Simulation summary

SOGGA predicts that BiFrCl6 (R-3) (remark: doubtful) has an electron effective mass of 1.03 m0.
When unstrained ZnS (15-layer polytype, R3m) is measured, the volume is 19.85 Å³/atom (diffraction). r2SCAN meta-GGA predicts that 15R-ZnS (R3m) (biaxially strained by +3% in the (0001) plane) has a volume of 20.4 Å³/atom.
HISS predicts that Mn2Y4Zn3Mg3 (I4/mmm) has a DOS within ~0.4 eV of EF of 0.408 states/eV per atom, a spin polarization P close to the Fermi level of -23.77 % and a largest local magnetic moment (spin contribution) of 4.665 μ_B.
r2SCAN meta-GGA gives KRb2F3 (I4/mmm) an electron effective mass of 0.66 m0.
Measurements on MoN (P63mc) find a shear modulus of 190 GPa (ultrasonic sound velocities). DFT (PBEsol) gives δ1-MoN a DOS within ~0.2 eV of EF of 0.532 states/eV per atom, an average vF of 6.421 10⁵ m/s, a Hill shear modulus of 186.2 GPa, a modulus of elasticity (Hill average) of 479.9 GPa, an elastic tensor component C11 of 650.8 GPa and an elastic tensor component C12 of 192.4 GPa.
DD-RSH-CAM predicts that ordered Sc0.5In0.5N (P3m1) (at a pressure of 8 GPa) has a theoretical minimum vertical band gap of 2.816 eV.
DFT (PBEsol) predicts that Al5RhTi (P4/mmm) has a bulk modulus B0 of 122 GPa.
TPSS gives Ga2ScLa (Fm-3m) an enthalpy of formation of -0.57 eV per atom.